First-principles data

tetragonal BaCuSeF (P4/nmm) / B3LYP / calculated bandgap: 2.79 eV; vs experimental value: band gap 3.0 eV (optical measurement)
tetragonal KAg₂SbS₄ (I4̄2m), at the r2SCAN+rVV10 geometry / HSE06 / calculated smallest direct band-gap energy Eg,dir: 2.07 eV
tetragonal Ca₂MgSi₂O₇ (P4̄2₁m) / rev-vdW-DF2 / volume: 12.8 Å^3/atom; vs experimental value: volume 12.81 Å³/atom (diffraction)
orthorhombic Be₄Si₂O₇(OH)₂ (Cmc2₁) / r²SCAN+D3 / unit-cell parameter a: 8.657 Å / lattice parameter b: 15.095 Å / lattice constant c: 4.544 Å; vs experimental value: a = 8.713, b = 15.268, c = 4.568 Å (diffraction, on the paper's own axes)
orthorhombic Li₂GeO₃ (Cmc2₁) / SCAN / volume: 10.5 Å^3/atom; vs experimental value: volume 10.66 Å³/atom (diffraction)
cubic ZrO₂ / PBE / unit-cell parameter a: 5.116 Å; vs experimental value: a = 5.08 Å (fluorite)
orthorhombic MgTe₂O₅ (Pbcn) / revPBE / volume: 15.8 Å^3/atom; vs experimental value: volume 14.44 Å³/atom (295 K, diffraction)
tetragonal UAs₂ (P4/nmm) / PBE0 / formation energy per atom: -1.11 eV per atom; vs experimental value: formation enthalpy -252 kJ/mol, or -0.8706 eV/atom (298 K)
orthorhombic LiGaSe₂ / revPBE+D3 / formation energy per atom: -0.90 eV per atom
monoclinic KInSe₂ (C2/c) / MS2 / calculated bandgap: 1.95 eV; vs experimental value: KInSe2 (C2/c): optical gap 2.71 eV (at an unstated temperature, from a Tauc plot of absorption, on a film)
Ba2YGaTe5 (Cmc21) / r²SCAN0 / calculated bandgap: 1.98 eV; vs experimental value: band gap 1.08 eV (powder, diffuse reflectance)
cubic Bi₄Ge₃O₁₂ (I4̄3d) / r²SCAN0 / isotropic shear modulus: 47.9 GPa / orientation-averaged Young's modulus: 112 GPa / isotropic Poisson's ratio: 0.174 / elastic modulus C11: 123 GPa / elastic modulus C12: 24.7 GPa / elastic modulus C13: 24.7 GPa; vs experimental value: C11 115.8 GPa (single crystal, 298 K), C12 27 GPa (single crystal, 298 K)
alpha-MoSi₂, based on the r2SCAN crystal structure / RPA / incompressibility: 211 GPa; vs experimental value: bulk modulus 188.7 GPa (tetragonal, 298 K, about 95% dense, 5.966 g/cc)
Heusler Pd₂HfAl / PBEsol / volume: 16.0 Å^3/atom
monoclinic CsLaP₄O₁₂ (P2₁) / vdW-DF2 / formation energy per atom: -2.54 eV per atom
monoclinic BiCdO₂Cl (P2₁/m), at the r2SCAN+rVV10 geometry / G0W0@PBE / calculated bandgap: 4.36 eV
orthorhombic PrLuSe₃ (Cmcm) / r2SCAN / unit-cell parameter a: 4.041 Å / lattice parameter b: 13.123 Å / lattice constant c: 9.970 Å; vs experimental value: a = 4.005, b = 12.996, c = 9.865 Å (single crystal, 193 K, single-crystal X-ray diffraction, on the paper's own axes)
cubic CsSnCl₃ / vdW-DF2 / volume: 37.1 Å^3/atom; vs experimental value: volume 33.35 Å³/atom (diffraction)
tetragonal CoGa₃ (P4₂/mnm) / vdW-DF-cx / μ_spin(Co): 0.00 Bohr magnetons
hexagonal K₃SmGa₃B₁₂S₁₂I (P6₃22) / vdW-DF3-opt2 / formation energy per atom: -0.83 eV per atom
orthorhombic K₄Nb₂S₁₁ (Pca2₁) / vdW-DF2 / formation energy per atom: -1.07 eV per atom
DyVO4 (I41/amd) / optB86b-vdW / elastic modulus C33: 314 GPa / elastic modulus C44: 46.4 GPa / elastic modulus C66: 16.8 GPa; vs experimental value: C66 15 GPa (tetragonal I4_1/amd, 298 K, Brillouin scattering)
α-CdSO₄ (Pmn2₁) / r²SCAN+D4 / unit-cell parameter a: 6.575 Å / lattice parameter b: 4.677 Å / lattice constant c: 4.706 Å; vs experimental value: a = 6.558, b = 4.698, c = 4.719 Å (diffraction, on the paper's own axes)
hexagonal Ti₂InC (P6₃/mmc) / revTPSS (remark: the same as without the splitting, since it is a metal in revTPSS) / highest phonon frequency as q → 0 including the nonanalytic term: 649 cm⁻¹